Calculated properties

rev-vdW-DF2 predicts that hexagonal AlB2 (P6/mmm) (remark: not checked against measurements) has a ΔEf of -0.05 eV per atom. In experiments on it, the formation enthalpy is -67 kJ/mol (hexagonal).

optB86b-vdW on r2SCAN geometries predicts that tetragonal IrO2 (P4_2/mnm) has a ΔEf of -0.95 eV per atom. As measured, it has a formation enthalpy of -240.16 kJ/mol (298 K).

rev-vdW-DF2 predicts that MoO2Cl2 (Cc) (remark: not checked against measurements; has imaginary modes) has a ΔEf (from solid Mo and O₂ gas and Cl₂ gas) of -1.60 eV per atom.

rev-vdW-DF2 predicts that T1-Mo5Si3 has a ΔEf of -0.37 eV per atom. Measurements on it find a formation enthalpy of -67.8 kcal/mol (298 K).

r2SCAN+rVV10//rev-vdW-DF2 gives orthorhombic NbI4 (Cmc2_1) (remark: not checked against measurements) a ΔEf (from solid Nb and I₂ gas) of -0.90 eV per atom.

r2SCAN+rVV10//rev-vdW-DF2 predicts that RhI3 (C2/m) (remark: not checked against measurements) has a ΔEf (from solid Rh and I₂ gas) of -0.66 eV per atom.

r2SCAN+rVV10 on rescaled r2SCAN geometries gives cubic Al3Sc (Pm-3m) a ΔEf of -0.49 eV per atom. In experiments on Al3Sc (Pm-3m), the formation enthalpy is -0.451 eV/atom (L12 ordered cubic, 300 K).

r2SCAN+rVV10//rev-vdW-DF2 predicts that MoOCl3 (P21/c) (remark: not checked against measurements; has imaginary modes; open d shells are described poorly without a U) has a ΔEf (from solid Mo and O₂ gas and Cl₂ gas) of -1.42 eV per atom.

r2SCAN+rVV10//rev-vdW-DF2 gives tetragonal Nb3Si2 (P4/mbm) a ΔEf of -0.72 eV per atom.

rev-vdW-DF2 predicts that MnP-type PtSi has a ΔEf of -0.64 eV per atom. Experimentally, PtSi (Pnma) has a formation enthalpy of -120 kJ/mol, or -0.62 eV/atom (298.15 K).

r2SCAN+rVV10 on rescaled r2SCAN geometries gives orthorhombic TiSi2 (Cmcm) a ΔEf of -0.57 eV per atom. In the lab, TiSi2 (Fddd) shows a formation enthalpy of -42.9 kcal/mol (298 K).

r²SCAN gives tetragonal WSi2 (I4/mmm) a ΔEf of -0.30 eV per atom. As measured, it has a formation enthalpy of -92 kJ/mol (MoSi2-type, C11b, 298 K).

r2SCAN+rVV10//rev-vdW-DF2 in VASP gives δ-Ni2Si a ΔEf of -0.53 eV per atom. When it is measured, the formation enthalpy is -132 kJ/mol (anti-PbCl2 type, low-temperature form, 298 K).

optB88-vdW//rev-vdW-DF2 gives orthorhombic Ni3B (Pnma) (remark: not checked against measurements) a ΔEf of -0.23 eV per atom. Measurements on it find a formation enthalpy of -88.9 kJ/mol (orthorhombic, 298 K).

r2SCAN+rVV10//rev-vdW-DF2 predicts that cubic MoAl12 (Im-3) has a ΔEf of -0.11 eV per atom.

r2SCAN+rVV10//rev-vdW-DF2 gives orthorhombic Ni3Si2 (Cmcm) a ΔEf of -0.51 eV per atom. In experiments on Ni3Si2 (Cmc21), the formation enthalpy is -55.5 kcal/mol (298 K).